| Formula | Space group | Functional | Remark | Result | measured |
|---|---|---|---|---|---|
| trigonal FePd3 | P-3m1, #164 | DFT-r2SCAN | - | maximum local magnetic moment 3.40 Bohr magnetons; saturation magnetisation μ_0M_s 0.85 T; absolute value of the spin polarization at E_F 67 %; energy change from FM to the most stable non-FM ordering 19 meV per magnetic atom | FePd3 (Cu3Au type (L1_2), Pm-3m): saturation moment per atom 0.975 μB; FePd3 (Pm-3m): ordered moment 3 μB (for Fe, neutron diffraction) |
| SrCa3Mn8O16 | Pm | DFT-HSE06 | - | maximum local magnetic moment 3.34 Bohr magnetons; saturation magnetisation μ_0M_s 0.00 T; energy change from FM to the most stable non-FM ordering -53 meV per magnetic atom | - |
| monoclinic Cu2(HCO3)(NO3)3 | P2_1, #4 | r2SCAN+U+rVV10 | - | maximum local magnetic moment 0.72 Bohr magnetons; saturation magnetisation μ_0M_s 0.00 T; energy change from FM to the most stable non-FM ordering -13 meV per magnetic atom | - |
| hexagonal VNi3 | P6_3/mmc, #194 | DFT-r2SCAN | - | maximum local magnetic moment 0.51 Bohr magnetons; saturation magnetisation μ_0M_s 0.00 T; absolute value of the spin polarization at E_F 0.00 %; energy change from FM to the most stable non-FM ordering -7 meV per magnetic atom | - |
| monoclinic LiSr7GdMg7O16 | Pm, #6 | DFT-r2SCAN | the magnetic order is undecided | maximum local magnetic moment 6.87 Bohr magnetons; saturation magnetisation μ_0M_s 0.20 T; energy change from FM to the most stable non-FM ordering 0.0 meV per magnetic atom | - |
| monoclinic KBa7Fe4S16 | Pm, #6 | r2SCAN+rVV10 | - | maximum local magnetic moment 3.02 Bohr magnetons; saturation magnetisation μ_0M_s 0.00 T; absolute value of the spin polarization at E_F 29 %; energy change from FM to the most stable non-FM ordering -26.7 meV per magnetic atom | - |
| tetragonal BaScO2 | P4/nmm, #129 | DFT-r2SCAN | the magnetic order is undecided | maximum local magnetic moment 0.17 Bohr magnetons; saturation magnetisation μ_0M_s 0.14 T; absolute value of the spin polarization at E_F 36 % | - |
| EuCo2P2 | I4/mmm | DFT-r2SCAN | the magnetic order is undecided | maximum local magnetic moment 6.73 Bohr magnetons; saturation magnetisation μ_0M_s 1.23 T; absolute value of the spin polarization at E_F 37 %; energy change from FM to the most stable non-FM ordering 3 meV per magnetic atom | - |
| cubic Lu15Co16Ni17 | F-43m, #216 | DFT-r2SCAN | - | maximum local magnetic moment 1.77 Bohr magnetons; saturation magnetisation μ_0M_s 0.37 T; absolute value of the spin polarization at E_F 41 %; energy change from FM to the most stable non-FM ordering 45 meV per magnetic atom | - |
| triclinic copper tungstate | P-1, #2 | r2SCAN+U | - | maximum local magnetic moment 0.68 Bohr magnetons; saturation magnetisation μ_0M_s 0.00 T; energy change from FM to the most stable non-FM ordering -14 meV per magnetic atom | ordered moment 0.67 μB (triclinic cuproscheelite, for Cu) |
| rhombohedral Mn9Al | R-3m, #166 | DFT-r2SCAN | - | maximum local magnetic moment 3.83 Bohr magnetons; saturation magnetisation μ_0M_s 0.29 T; absolute value of the spin polarization at E_F 6 % | - |
| ZnFe2(AsO3)2(OH)2 | C2/m | r2SCAN+U | - | maximum local magnetic moment 3.99 Bohr magnetons; saturation magnetisation μ_0M_s 0.00 T; energy change from FM to the most stable non-FM ordering -13 meV per magnetic atom | - |
| rhombohedral Ac4FeAl3O12 | R-3m, #166 | r2SCAN+U | - | maximum local magnetic moment 3.99 Bohr magnetons; saturation magnetisation μ_0M_s 0.00 T; energy change from FM to the most stable non-FM ordering -8 meV per magnetic atom | - |
| CaCoO(AsO4) | C2/c | DFT-r2SCAN | - | maximum local magnetic moment 2.68 Bohr magnetons; saturation magnetisation μ_0M_s 0.00 T; energy change from FM to the most stable non-FM ordering -231 meV per magnetic atom | - |
| Ti5S2 | I4/mmm | r2SCAN+rVV10 | - | maximum local magnetic moment 1.16 Bohr magnetons; saturation magnetisation μ_0M_s 0.00 T; absolute value of the spin polarization at E_F 0.00 %; energy change from FM to the most stable non-FM ordering -43 meV per magnetic atom | - |
| orthorhombic Ce2Y2FeCo3Si4 | Cmm2, #35 | DFT-r2SCAN | the magnetic order is undecided | maximum local magnetic moment 1.41 Bohr magnetons; saturation magnetisation μ_0M_s 0.00 T; absolute value of the spin polarization at E_F 0.00 % | - |
| orthorhombic LaPd3Si2 | Imma, #74 | DFT-r2SCAN | - | maximum local magnetic moment 0.10 Bohr magnetons; saturation magnetisation μ_0M_s 0.03 T; absolute value of the spin polarization at E_F 1 %; energy change from FM to the most stable non-FM ordering 10 meV per magnetic atom | - |
| monoclinic La9O9(O3)(O2)4 | C2/m, #12 | DFT-r2SCAN | - | maximum local magnetic moment 0.30 Bohr magnetons; saturation magnetisation μ_0M_s 0.00 T; energy change from FM to the most stable non-FM ordering -1 meV per magnetic atom | - |
| triclinic MnCd5In | P1, #1 | DFT-r2SCAN | - | maximum local magnetic moment 4.25 Bohr magnetons; saturation magnetisation μ_0M_s 0.00 T; absolute value of the spin polarization at E_F 0.00 %; energy change from FM to the most stable non-FM ordering -52 meV per magnetic atom | - |
| CuTiSe2 | R3m | DFT-r2SCAN | the magnetic order is undecided | maximum local magnetic moment 0.82 Bohr magnetons; saturation magnetisation μ_0M_s 0.15 T; absolute value of the spin polarization at E_F 95 %; energy change from FM to the most stable non-FM ordering -1 meV per magnetic atom | - |
| triclinic GdY2Sc2ZrO12 | P1, #1 | DFT-r2SCAN | the magnetic order is undecided | maximum local magnetic moment 6.86 Bohr magnetons; saturation magnetisation μ_0M_s 0.37 T; energy change from FM to the most stable non-FM ordering -1 meV per magnetic atom | - |
| trigonal Ca8Mn15BeP16 | P3m1, #156 | DFT-r2SCAN | - | maximum local magnetic moment 3.91 Bohr magnetons; saturation magnetisation μ_0M_s 0.00 T; energy change from FM to the most stable non-FM ordering -400.2 meV per magnetic atom | - |
| YWMoO6 | Pna21 | r2SCAN+U+rVV10 | - | maximum local magnetic moment 1.65 Bohr magnetons; saturation magnetisation μ_0M_s 0.00 T; energy change from FM to the most stable non-FM ordering -2.8 meV per magnetic atom | - |
| Li4ScCr3Si4O16 | P2 | r2SCAN+U | - | maximum local magnetic moment 2.41 Bohr magnetons; saturation magnetisation μ_0M_s 0.00 T; energy change from FM to the most stable non-FM ordering -24 meV per magnetic atom | - |
| tetragonal La5Si4 | P4_12_12, #92 | DFT-r2SCAN | the magnetic order is undecided | maximum local magnetic moment 0.22 Bohr magnetons; saturation magnetisation μ_0M_s 0.09 T; absolute value of the spin polarization at E_F 23 %; energy change from FM to the most stable non-FM ordering 2 meV per magnetic atom | - |
| Mn16Ni3ZnBi8 | P422 | DFT-r2SCAN | - | maximum local magnetic moment 3.93 Bohr magnetons; saturation magnetisation μ_0M_s 1.39 T; absolute value of the spin polarization at E_F 48 %; energy change from FM to the most stable non-FM ordering 51 meV per magnetic atom | - |
| orthorhombic Fe14CoAl | Cmmm, #65 | DFT-r2SCAN | - | maximum local magnetic moment 2.83 Bohr magnetons; saturation magnetisation μ_0M_s 2.37 T; absolute value of the spin polarization at E_F 37 %; energy change from FM to the most stable non-FM ordering 95 meV per magnetic atom | - |
| NiIn3V4O16 | P-1 | r2SCAN+U | the magnetic order is undecided | maximum local magnetic moment 1.05 Bohr magnetons; saturation magnetisation μ_0M_s 0.04 T; energy change from FM to the most stable non-FM ordering 0.0 meV per magnetic atom | - |
| orthorhombic BaUPt2 | Pmmn, #59 | DFT-r2SCAN | - | maximum local magnetic moment 2.22 Bohr magnetons; saturation magnetisation μ_0M_s 0.00 T; absolute value of the spin polarization at E_F 0.00 %; energy change from FM to the most stable non-FM ordering -20 meV per magnetic atom | - |
| orthorhombic LiCrSiO4 | Pnma, #62 | r2SCAN+U | the magnetic order is undecided | maximum local magnetic moment 2.45 Bohr magnetons; saturation magnetisation μ_0M_s 0.00 T; energy change from FM to the most stable non-FM ordering 0.0 meV per magnetic atom | - |
| tetragonal U6Co | I4/mcm, #140 | DFT-r2SCAN | the magnetic order is undecided | maximum local magnetic moment 1.04 Bohr magnetons; saturation magnetisation μ_0M_s 0.14 T; absolute value of the spin polarization at E_F 10 %; energy change from FM to the most stable non-FM ordering -5 meV per magnetic atom | - |
| tetragonal SrCoN | P4_2/mmc, #131 | DFT-r2SCAN | - | maximum local magnetic moment 1.43 Bohr magnetons; saturation magnetisation μ_0M_s 0.00 T; absolute value of the spin polarization at E_F 0.00 %; energy change from FM to the most stable non-FM ordering -303 meV per magnetic atom | - |